Computed values

InGaS3 (space group R32, no. 155), Ga(In)^× center, 30-atom cell
functional: DFT-PBE
average outward relaxation of the first-neighbor shell around the defect: -0.102 angstrom
maximum host-atom displacement Δr_max: 0.127 angstrom

Fe5Ni2 (space group C2/m), (100) surface, 12.2 Å film
functional: DFT (r2SCAN)
density of states N(E) averaged over approximately EF ± 0.2 eV: 0.800 states/eV per atom
spin polarisation near the Fermi level: -64.33 %
largest atomic spin magnetic moment: 2.909 μ_B

1T-HfSe2, 2D form, 4 layers
functional: MS2
theoretical Eg (direct): 1.549 eV
experiment: bulk HfSe2 (1T, P-3m1): smallest direct gap 2.02 eV (reflectivity)

Bi2AlGaO6 (space group R3, no. 146)
functional: DFT-PBEsol
formation energy per atom: -1.86 eV/atom

HfZrTiSe6 (space group R3, no. 146)
functional: PBE+D3(BJ)
theoretical bandgap: 0.00 eV

CSi7 (space group P-4m2, no. 115)
functional: DFT (r2SCAN)
lattice parameter along the a axis: 3.648 angstrom
c-axis length: 10.43 angstrom

KAlSeTe (space group Fmmm, no. 69), Pb(Al) center, 1 in 8
functional: BLYP
remark: doubtful
total magnetic moment per cell: 0.126 μ_B
largest atomic spin magnetic moment: 0.013 μ_B

Rb2Pd3Se4 (space group Fddd), (010) surface, 11.1 Å film
functional: DFT-PBEsol
surface energy per unit area: 0.77 J/m^2

Ag2Cd (space group P63/mmc, no. 194)
functional: PBE+D4
average volume per atom: 19.4 Å³/atom

L12 ZrIr3 (space group Pm-3m, no. 221)
functional: BLYP
remark: doubtful: it includes the strain energy of another functional's geometry
formation energy per atom: -0.77 eV/atom

Hf2TaC3 (space group P-3m1, no. 164)
functional: DFT-PBEsol
formation energy per atom: -0.95 eV/atom

Li3Cl2I (space group I4/mmm, no. 139), (100)-oriented surface, 9.7 Å film
functional: DFT-PBEsol
remark: doubtful: the cell's symmetry or starting geometry may have kept it from a lower structure
EA: 1.95 eV